First-principles data

We ran GW (G₀W₀@PBE) on Cd3S2Se (P3m1) ((0001) in-plane biaxial strain of -3%) and found that its computed Eg^dir is 1.168 eV.
When Mo (Im-3m) is calculated with SevenNet-l3i5 (machine-learned potential), the Hill shear modulus is 32.82 GPa, the E_VRH is 94.64 GPa, the c11 is 376.2 GPa, the c12 is 219.3 GPa and the c44 is 16.63 GPa. When it is measured, the shear modulus is 125 GPa (polycrystal, 293 K), the Young's modulus is 324 GPa (bcc, 298 K), the C11 is 463.7 GPa (single crystal, 273 K), the C12 is 179 GPa (single crystal) and the C44 is 110 GPa (bcc).
We ran SevenNet-l3i5 (machine-learned potential) on C15 Ni2Sc and found that its lowest zone-centre optic mode frequency (negative when imaginary) is 114.3 cm-1.
When a sheet of WReS4 (+1% uniaxial strain in its plane, at right angles to a shortest lattice vector) is calculated with LDA, the work function is 4.64 eV.
When Al3Ag (P4/mmm) (-3% biaxial (001) strain at constant perpendicular cell length) is calculated with PBE (remark: without LO-TO splitting), the highest-frequency Γ mode without LO–TO splitting is 320 cm-1.
We ran r²SCAN+rVV10 on TlAgTe2 (I-4m2) (remark: doubtful: it includes the strain energy of another functional's geometry) and found that its ΔHf is -0.04 eV atom⁻¹. In experiments on it, the formation enthalpy is -71.51 kJ/mol (298 K, EMF).
We ran HSE06@PBE on BiSbSe3 (Cc) (+2% biaxial (100) strain at constant perpendicular cell length) and found that its computed Eg^dir is 1.637 eV.
When W4Ta (Fmmm) is calculated with PBE, the electronic DOS in a window of about ±0.2 eV centered on the Fermi energy is 0.387 states/eV per atom.